Simulation summary

In₂Ga₃P₃S₃ (space group Pmm2) / SCAN+rVV10 / electron effective mass: 0.17 m_e
B₄N₂PAs (space group R3m), under uniaxial strain of +0.8% in the [11-20] direction / r²SCAN / lowest zone-center optical phonon frequency (negative if imaginary): 160.6 cm-1
Li₃BrICl (space group Cc) / HISS / theoretical band-gap energy: 5.89 eV
AuPdSn (space group F-43m) / HSE06 / formation energy from the elements: -0.17 eV per atom
Sc₃TiN₄ (space group Cmmm) / PBEsol / θD^el: 932.6 K
RuIrGa₂ (space group P4/mmm) / r²SCAN / theoretical density: 13.17 g/cm³ / mean nearest-neighbour (NN) spacing: 2.607 Å / Ir–neighbour distance averaged over the 8 closest atoms: 2.607 Å / Ru–neighbour distance averaged over the 8 closest atoms: 2.607 Å
La₃Tl₃S₃TeSe₂ (space group Cm) / MACE-MPA-0 (machine-learned potential) / formation energy from the elements: -1.45 eV per atom
TaPt (space group Amm2) / MACE-MPA-0 (machine-learned potential) / formation energy from the elements: -0.52 eV per atom
LaPt₂Al₂B (space group P4/mmm) / SCAN (remark: doubtful: it includes the strain energy of another functional's geometry) / formation energy from the elements: -0.85 eV per atom
CrFe₄ (space group I4/mmm) / PBEsol / bulk modulus: 223 GPa
wurtzite BeO (space group P63mc), +2% uniaxial strain along [1-100] / G0W0+BSE / binding energy Eb of the lowest-energy direct exciton: 0.684 eV / lowest bright exciton energy: 10.35 eV / BSE refractive index at 589 nm: 1.734; vs observed: unstrained BeO (hexagonal, P63mc): refractive index = 1.72 (at 589 nm); unstrained BeO (wurtzite, P63mc): exciton binding energy = 175 meV
CsRbNa₂Ti₂O₆ (space group Amm2), uniaxial [100] strain of +3.6%, laterally clamped / HSE06 / theoretical direct band gap: 5.261 eV
IrPtAl₂ (space group Cmmm) / MACE-MPA-0 (machine-learned potential) / G_VRH: 81.84 GPa / Young's modulus E in the Hill approximation: 221.2 GPa / ν_VRH: 0.351 / polycrystalline longitudinal sound velocity: 5.264 km s⁻¹ / isotropic aggregate VS: 2.521 km s⁻¹ / θD^el: 348.3 K
TiZr2Zn3 (space group P4/mmm) / r²SCAN / electronic DOS in a window of about ±0.4 eV centered on the Fermi energy: 0.539 states/eV per atom
ScGaWO₆ (space group P-31c) / vdW-DF3-opt1 / mean atomic volume: 10.8 Å3/atom
zinc-blende GaAs, under uniaxial strain of +3.6% in the [111] direction / r²SCAN / mean atomic volume: 23.3 Å3/atom; vs observed: unstrained GaAs (F-43m): volume = 22.59 Å³/atom (diffraction)